With DFT-LDA, we obtain for As2 Pt1 Rb4 (space group R3̄m, rhombohedral) (under 4.5 GPa) an atomic volume of 30.8 Å^3/atom.
Calculations on NbNi3 (space group Pmmn) (-2% uniaxial strain along [100]) with PET-OMAD-S (machine-learned potential) yield an atomic volume of 11.8 Å^3/atom. In the lab, unstrained NbNi3 (Pmmn) shows a volume of 12.44 Å³/atom (diffraction).
With HSE06 hybrid DFT, we obtain for F1 O3 Sc1 Sr2 (space group P4/nmm, tetragonal) an atomic volume of 15.2 Å^3/atom.
With DFT (PBEsol), we obtain for Ag1 Cs1 S3 (space group C2/c, monoclinic) (-1% equibiaxial strain in (001)) an atomic volume of 26.6 Å^3/atom.